Calculated properties

- a-InGaZnO<sub>4</sub> at a low density of 4.75 g/cm³, In atom (bonded to 6 O; to 4 O without the defect; 2.63 Å from the defect) at interstitial H (charge +1; as a hydroxyl; nearest metals Zn at 2.6 Å, In at 2.6 Å, In at 2.7 Å, Ga at 3.3 Å and Ga at 3.6 Å): LAK on r2SCAN geometries (remark: such values missed their lab check, which had only other elements; a learned potential made the glass; includes a lasting rearrangement of the glass) quadrupole coupling C_Q of ¹¹⁵In -158 MHz
- orthorhombic ZrO<sub>2</sub> (#29), Zr-site Cd: r2SCAN Bader charge of the Cd atom (defect charge 0) 1.36 e, Bader charge of the Cd atom (defect charge -1) 1.43 e, Bader charge of the Cd atom (defect charge -2) 1.37 e
- NiCp2 adsorbed on hydroxylated α-Al2O3(0001), with 15.3 bridging OH per nm², coverage 0.73 per nm², intact: ωB97M-V//r2SCAN+rVV10 (remark: not checked against measurements) adsorption energy (negative if bound) -0.81 eV
- O vacancy with 2 added H atoms near the amorphous HfO<sub>2</sub>/amorphous InGa<sub>3</sub>Zn<sub>2</sub>O<sub>8</sub> interface, within non-crystalline HfO<sub>2</sub>, 2.0 Å from interface no. 1: HISS (remark: one site in one model; one charge is only metastable; the same calculation in HSE06 missed its lab check) transition level above valence band of amorphous InGa3Zn2O8 (+2/0) 4.39 eV
- Si, I at a substitutional site, at the chemical-potential limit giving the lowest formation energy, Δμ(I) = -1.06 eV, Δμ(Si) = 0 eV (elemental references): r2SCAN with HSE06 band edges (remark: not converged with the cell's size; not checked against measurements) formation energy with Fermi level at valence band top (charge +2) 3.78 eV, formation energy with Fermi level at valence band top (charge +1) 4.18 eV, formation energy with Fermi level at valence band top (charge 0) 5.17 eV, formation energy with Fermi level in mid gap 4.75 eV
- PhSH adsorbed on α-cristobalite SiO2(101) with 4.9 single silanols per nm², coverage 0.61 per nm², intact: RPBE-D3//r2SCAN+rVV10 (remark: the same calculation in r2SCAN+rVV10 missed its lab check) adsorption energy (negative if bound) -0.67 eV
- cubic LuGa<sub>3</sub> (#221): RPBE lattice constant a 4.267 Å; vs expt.: a = 4.169 Å (diffraction)
- cubic Cu<sub>2</sub>HfIn (#225): r2SCAN + spin-orbit coupling (remark: not checked against measurements) ballistic conductance per area (across the (001) plane) 0.557 ×10¹⁵ S/m², ballistic conductance per area (across the (110) plane) 0.590 ×10¹⁵ S/m², ballistic conductance per area (across the (111) plane) 0.630 ×10¹⁵ S/m², ballistic conductance per area (mean over all planes) 0.596 ×10¹⁵ S/m²
- rutile SnO<sub>2</sub> (#136), Sn-site C: DD-RSH-CAM zero phonon line (hole capture at charge 0) 2.44 eV, relaxation energy (hole capture at charge 0) 1.24 eV, mean phonon energy (hole capture at charge 0) 68 meV, lower bound on the Huang Rhys factor (hole capture at charge 0) 18.1, classical barrier to nonradiative capture (hole capture at charge 0) 0.29 eV, emission peak if radiative (hole capture at charge 0) 1.21 eV
- orthorhombic Lu<sub>2</sub>Ni<sub>2</sub>In (#65), at the r2SCAN equilibrium geometry, lattice constants ordered c < a < b: HSE06 + Boltzmann transport with a constant relaxation time (remark: the same calculation in r2SCAN missed its lab check on Hall coefficients for a constant mean free path; a component's sign depends on the scattering that is assumed; so anisotropic that a polycrystal's value can lie far from the mean) ordinary weak-field Hall coefficient at 295 K (negative if electron-like) (field along a) -3.77 ×10⁻¹⁰ m³/C, ordinary weak-field Hall coefficient at 295 K (negative if electron-like) (field along b) -0.684 ×10⁻¹⁰ m³/C, ordinary weak-field Hall coefficient at 295 K (negative if electron-like) (field along c) -0.924 ×10⁻¹⁰ m³/C, ordinary weak-field Hall coefficient at 295 K (negative if electron-like) (averaged over directions) -1.79 ×10⁻¹⁰ m³/C
- In-Zn-O in the amorphous phase (In:Zn at. ratio 5:1), O atom (neighbours Zn at 2.05 Å (which has 5 O), In at 2.17 Å (4 O), In at 2.22 Å (4 O), In at 2.23 Å (5 O); 1.99 Å from the defect) at an O vacancy (charge +1; the missing O was bonded to 2 In and 1 Zn; nearest metals In at 1.6 Å, Zn at 2.1 Å, In at 2.5 Å, In at 2.6 Å and Zn at 2.7 Å): LAK on r2SCAN geometries (remark: a learned potential made the glass; it may ionize in a larger cell; this form is never the stable one in HSE06) net s spin on the atom (in its PAW sphere) 0.010 electrons, net p spin on the atom (in its PAW sphere) 0.084 electrons
- hexagonal Ru (#194), bound vacancy–bromine pair, Br coordinated by 12 Ru: r2SCAN shortest Br-Ru distance 2.52 Å, distance of Br from the nearest ideal Ru site (a vacated one) 0.26 Å
- gaseous Pt(hfac)2, hfac: hexafluoroacetylacetonato: PBE0-D3(BJ) dipole moment 0.00 D, HOMO energy -7.60 eV, calculated HOMO-LUMO gap 4.24 eV, zero-point energy 359.9 kJ/mol, standard entropy at 298 K 696 J/(mol K), harmonic wavenumber of the strongest infrared band 1243 cm-1
- In-Zn-O in the amorphous phase (In:Zn at. ratio 1:1), O atom (neighbours Zn at 1.93 Å (which has 4 O), Zn at 1.94 Å (4 O), Zn at 1.97 Å (4 O), Zn at 1.98 Å (5 O); 2.41 Å from the defect) at interstitial H (charge 0; as H on metal; nearest metals Zn at 1.8 Å, Zn at 1.8 Å, In at 3.6 Å, In at 3.6 Å and Zn at 3.6 Å): LAK on r2SCAN geometries (remark: a learned potential made the glass; this form is never the stable one in HSE06) isotropic ¹⁷O hyperfine coupling -53.0 MHz, principal ¹⁷O hyperfine value (smallest in size) -28.0 MHz, principal ¹⁷O hyperfine value (middle in size) -29.0 MHz, principal ¹⁷O hyperfine value (largest in size) -102 MHz
- β-Si<sub>3</sub>N<sub>4</sub>, interstitial C atom, charge +3, spin 1/2, about Cs symmetry, nucleus: Si with 4 N at 1.70 to 1.86 Å, 2.83 Å from the atom with the most spin, mean of 2 alike: DD-PBE0 on HSE06 geometries (remark: the isotropic part lacks core polarization) isotropic ²⁹Si hyperfine coupling a -27.8 MHz, axial ²⁹Si hyperfine coupling b (A∥ = a + 2b) -2.40 MHz
- amorphous InGaZnO_x (In/Ga/Zn molar ratio 10/1/1), O atom (neighbours Ga at 1.86 Å (which has 3 O), Zn at 2.08 Å (4 O), In at 2.20 Å (5 O), In at 2.39 Å (6 O); 2.21 Å from the defect) at an O vacancy (charge +1; the missing O was bonded to 2 Ga and 1 Zn; nearest metals Ga at 1.8 Å, Ga at 1.9 Å, Zn at 2.1 Å, Ga at 3.2 Å and In at 3.5 Å): r2SCAN (remark: not checked against measurements; a learned potential made the glass; it may ionize in a larger cell; this form is never the stable one in HSE06) isotropic ¹⁷O hyperfine coupling -64.4 MHz, principal ¹⁷O hyperfine value (smallest in size) -56.3 MHz, principal ¹⁷O hyperfine value (middle in size) -56.4 MHz, principal ¹⁷O hyperfine value (largest in size) -80.4 MHz
- β-Ga<sub>2</sub>O<sub>3</sub>, O-site N, 3-fold O site (2 tetrahedral Ga neighbors), q = 0, 1 unpaired e⁻, orientational average: HSE06 (partly with r2SCAN force constants) + T-matrix and Boltzmann transport (remark: the same calculation in r2SCAN missed its lab check; leaves out scattering by the defect's spin or reorientation) threshold defect concentration (lowering the lattice thermal conductivity at 300 K by 10%) 8.9e+20 cm⁻³
- amorphous InGaZnO_x (In/Ga/Zn molar ratio 1/2/1), O atom (bonded to 1 Ga and 3 Zn at 1.91 to 2.10 Å), sample 2, generated by quenching, no defect introduced: r2SCAN (remark: such values missed their lab check; a learned potential made the glass) quadrupole coupling C_Q of ¹⁷O -3.95 MHz, field-gradient asymmetry η 0.56
- layered hexagonal (held flat) AlN with Zn on 25% of the cation sites and W on 8.33% of the cation sites, stress-free, one quasi-random Al32Zn12W4N48 cell: PBEsol (remark: not checked against measurements; an electronic state is unsure; a structure has almost no gap, so the k-mesh may be too coarse) energy relative to the wurtzite phase 177.3 meV per formula unit
- free-standing (100) slab of monoclinic (P21/c) Hf<sub>0.5</sub>Zr<sub>0.5</sub>O<sub>2</sub> with 6 cation layers, bare, with alternating planes of hafnium and zirconium: r2SCAN+rVV10 (remark: not checked against measurements) spacing between cation layers 1 and 2 (counted from the surface, mean of both faces) 2.203 Å, spacing between cation layers 2 and 3 (counted from the surface, mean of both faces) 2.797 Å, spacing between cation layers 3 and 4 (counted from the surface, mean of both faces) 2.245 Å
- Ge (Fd-3m) with As on 1.85% of the Ge sites (8.1×10²⁰ cm⁻³), periodic array of neutral dopants, at the undoped r2SCAN lattice, no spin-orbit coupling, conduction band edge taken at L: LAK on r2SCAN geometries (remark: not checked against measurements) calculated band gap of the undoped host 0.754 eV
- reaction Co(iPr-amd)* + H* → Co* + HiPr-amd* on Co(0001), HiPr-amd: N,N'-diisopropylacetamidine, iPr-amd: N,N'-diisopropylacetamidinate: harmonic transition-state theory on optB88-vdW//rev-vdW-DF2 (remark: the same calculation in rev-vdW-DF2 missed its lab check on barriers; the saddle is only one stage's, and another may be higher; DFT didn't follow the whole path) log10 of the forward rate constant in s⁻¹ (200 °C, per site at unit coverages) -3.6, log10 of the forward rate constant in s⁻¹ (300 °C, per site at unit coverages) -0.6, log10 of the forward rate constant in s⁻¹ (400 °C, per site at unit coverages) 1.4, log10 of the backward rate constant in s⁻¹ (300 °C, per site at unit coverages) 5.4
- polar orthorhombic HfO<sub>2</sub> (#29), O vacancy, charge +1, spin 1/2, on the O site with 3 Hf at a mean 2.10 Å, about C1 symmetry, nucleus: Hf with 6 O at 2.01 to 2.22 Å, 3.95 Å from the atom with the most spin: HSE06 (remark: the electron may be partly the host's own) net spin on the atom (in its Voronoi cell) 0.148 electrons, net s spin on the atom (in its PAW sphere) 0.002 electrons, net p spin on the atom (in its PAW sphere) 0.005 electrons, net d spin on the atom (in its PAW sphere) 0.048 electrons
- SiHN(CH<sub>3</sub>)<sub>2</sub> adsorbate on the silicon-terminated (112) face of tetragonal-phase MoSi<sub>2</sub>: rev-vdW-DF2 (remark: this method missed its lab check; the surface itself rearranges) formation energy (against CH4(g), NH3(g), SiH4(g) and H2(g)) 0.31 eV